{"compound": "BeTeO4", "space_group": "I-4", "method": "PBEsol", "theoretical density [g/cm^3]": 3.715, "average nearest-neighbor distance ⟨dNN⟩ [Å]": 1.661, "lattice parameter a [Å]": 4.953, "unit-cell edge length c [Å]": 7.310, "average nearest-neighbor distance at the 4-coordinate Te site [Å]": 1.835}
{"compound": "CuSnZnO3", "space_group": "P4mm", "method": "MACE-MPA-0 (machine-learned potential)", "remark": "doubtful: it includes the strain energy of another functional's geometry", "formation energy from the elements [eV atom⁻¹]": -1.0}
{"compound": "Mg3MnTe4", "space_group": "P-4m2", "system": "+2.25% (001) biaxial strain", "method": "LDA", "maximum spin magnetic moment on a single atom [μB]": 4.299}
{"compound": "anatase TiO2", "space_group": "I4_1/amd", "system": "+2% biaxial (001) strain at constant perpendicular cell length", "method": "r2SCAN+D3(BJ)", "energy relative to the unstrained structure [meV/atom]": 14.21, "average of the two in-plane principal stresses (tension taken as positive) [GPa]": 9.503}
{"compound": "YTaO4", "space_group": "P-4m2", "method": "MACE-MPA-0 (machine-learned potential)", "volume [Å^3/atom]": 12, "measured": "YTaO4 (P2/c): volume 12.21 Å³/atom (diffraction)"}
{"compound": "cubic SrNbO3", "system": "+0.5% (001) biaxial strain", "method": "PET-MAD-S 1.6 (machine-learned potential)", "volume [Å^3/atom]": 13, "measured": "unstrained SrNbO3 (Pnma): volume 13.07 Å³/atom (diffraction)"}
{"compound": "L12 Au3Ni", "space_group": "Pm-3m", "method": "PBEsol", "lowest optical-branch frequency at the BZ center (negative for an imaginary mode) [cm⁻¹]": 91.26}
{"compound": "ordered Mo0.5W0.5S2", "space_group": "P-6m2", "system": "+1% (0001) biaxial strain", "method": "PBE0@PBE", "calculated electronic band gap [eV]": 1.9, "measured": "unstrained Mo0.5W0.5S2 (alloy, P63/mmc): band gap 1.4 eV (photoluminescence at ambient conditions)"}
{"compound": "2H-SiC", "system": "uniaxial [0001] strain of -1%", "method": "PBE", "energy relative to the unstrained structure [meV/atom]": 1.767, "applied uniaxial stress (σ > 0 for tension) [GPa]": -5.332}
{"compound": "CaFe2ZrO6", "space_group": "R3", "method": "CHGNet 0.3.0 (machine-learned potential)", "remark": "doubtful: it relaxed to a cell whose proportions differ from the given one's by over 8%", "VRH shear modulus G [GPa]": 46.47, "VRH Young's modulus [GPa]": 123.7, "elastic constant C11 [GPa]": 213.0, "elastic constant C12 [GPa]": 120.0, "elastic constant C13 [GPa]": 77.38, "elastic constant C33 [GPa]": 151.7}
{"compound": "PbZn2I6", "space_group": "R3m", "method": "PBE+D3(BJ)", "electron effective mass [mₑ]": 0.41}
{"compound": "ordered Rb0.5Li0.5F", "space_group": "C2/c", "system": "uniaxial [100] strain of +2%", "method": "PBEsol", "volume [Å^3/atom]": 16, "measured": "unstrained Rb0.5Li0.5F (C2/c): volume 15.92 Å³/atom (diffraction)"}
{"compound": "Ti3Ni3Al2", "space_group": "Pm", "system": "+2% biaxial (001) strain at constant perpendicular cell length", "method": "PBEsol", "average nearest-neighbor distance ⟨dNN⟩ [Å]": 2.541, "minimum distance from Al to its nearest neighbors [Å]": 2.514, "largest Al–ligand distance in the first coordination shell [Å]": 3.088}
{"compound": "InF3", "space_group": "Pm-3m", "method": "HSE06", "calculated direct band gap [eV]": 6.567, "measured": "InF3 (R-3c): band gap 8.2 eV"}
{"compound": "YInN2", "space_group": "Cm", "system": "+2.4% (010) biaxial strain", "method": "PET-MAD-S 1.6+D3(BJ) (machine-learned potential)", "volume [Å^3/atom]": 14}
{"compound": "ordered ZnS0.5Se0.5", "space_group": "Pmn2_1", "system": "+0.8% (010) biaxial strain", "method": "vdW-DF-cx", "energy relative to the unstrained structure [meV/atom]": 0.823, "average of the two in-plane principal stresses (tension taken as positive) [GPa]": 0.807}
{"compound": "AgSbCl4", "space_group": "C2/m", "system": "+3% (100) biaxial strain", "method": "PBE+D3(BJ)", "energy relative to the unstrained structure [meV/atom]": 5.162, "average of the two in-plane principal stresses (tension taken as positive) [GPa]": 1.078}
{"compound": "La2Au4AgPb", "space_group": "R-3m", "method": "LAK", "remark": "doubtful: it includes the strain energy of another functional's geometry", "formation energy from the elements [eV atom⁻¹]": -0.7}
{"compound": "InCu7O4", "space_group": "C2/m", "method": "PBEsol", "remark": "doubtful: the gap is so narrow that the bands may be inverted", "harmonic mean of the directional hole effective masses [mₑ]": 1.387}
{"compound": "Re3Mn3In2C2", "space_group": "Pmmm", "method": "PBEsol", "remark": "not the ground state", "theoretical density [g/cm^3]": 12.42, "average nearest-neighbor distance ⟨dNN⟩ [Å]": 2.158, "lattice parameter a [Å]": 3.952, "b lattice parameter [Å]": 4.060, "unit-cell edge length c [Å]": 8.139}
{"compound": "Hf3S5Te", "system": "sheet, +3% biaxial strain in its plane", "method": "PBE", "remark": "without LO-TO splitting", "highest-frequency Γ mode without LO–TO splitting [cm⁻¹]": 300}
{"compound": "Fe3Co2Pt", "space_group": "P2/m", "system": "-0.75% (001) biaxial strain", "method": "PBE", "volume [Å^3/atom]": 12}
{"compound": "ordered Ba0.5Ca0.5ZrO3", "space_group": "P4/mmm", "method": "PBE", "volume [Å^3/atom]": 15}
{"compound": "RuO4", "space_group": "C2/c", "system": "at 4 GPa", "method": "HSE06@PBE", "calculated direct band gap [eV]": 3.579}